Computed values

beryllium manganese aluminum oxide BeMnAl₂O₆ [P2₁, #4]; r2SCAN+U; average volume per atom: 8.5 Å³ per atom
Li₁₃Sn₅ intermetallic [P3̄m1, #164]; r2SCAN meta-GGA; average volume per atom: 18.0 Å³ per atom [expt.: volume 18.20 Å³/atom (diffraction)]
RbAu intermetallic [Fm3̄m, #225]; HSEsol; average volume per atom: 42.0 Å³ per atom [expt.: RbAu (Pm-3m): volume 34.64 Å³/atom (diffraction)]
potassium vanadium oxide KV₂O₄ [Immm, #71]; r2SCAN+U; average volume per atom: 12.2 Å³ per atom
manganese iron fluoride MnFeF₆ [P1̄, #2]; r2SCAN meta-GGA; average volume per atom: 12.3 Å³ per atom
Bi₂C₄₀(CO₃)₃ [P321, #150]; r2SCAN+rVV10; average volume per atom: 9.7 Å³ per atom
NaLuCr2O8 [I-4]; r2SCAN meta-GGA; average volume per atom: 11.6 Å³ per atom
hafnium cobalt copper boride Hf₃Co₄CuB₂ [P4/mbm, #127]; r2SCAN meta-GGA; average volume per atom: 12.5 Å³ per atom
NiF3 [R-3]; r2SCAN+rVV10; average volume per atom: 10.3 Å³ per atom
YMnPt intermetallic [Pnma, #62]; r2SCAN meta-GGA; average volume per atom: 20.2 Å³ per atom
ZnMnSe2 [I-42d]; r2SCAN+rVV10; average volume per atom: 23.5 Å³ per atom
lithium yttrium gallium silicide Li₄Y₂GaSi [Pmma, #51]; GGA-PBE; average volume per atom: 20.8 Å³ per atom
rubidium lithium tungsten oxide RbLiWO₄ [P6₃, #173]; GGA-PBE; average volume per atom: 19.3 Å³ per atom
D019 MgCd3 [P63/mmc]; r2SCAN meta-GGA; average volume per atom: 20.9 Å³ per atom [expt.: volume 21.22 Å³/atom (diffraction)]
iron cobalt phosphide Fe₃CoP₄ [Pmc2₁, #26]; r2SCAN meta-GGA; average volume per atom: 11.3 Å³ per atom
iron molybdenum oxide FeMoO₄ [C2/m, #12]; r2SCAN meta-GGA; average volume per atom: 10.6 Å³ per atom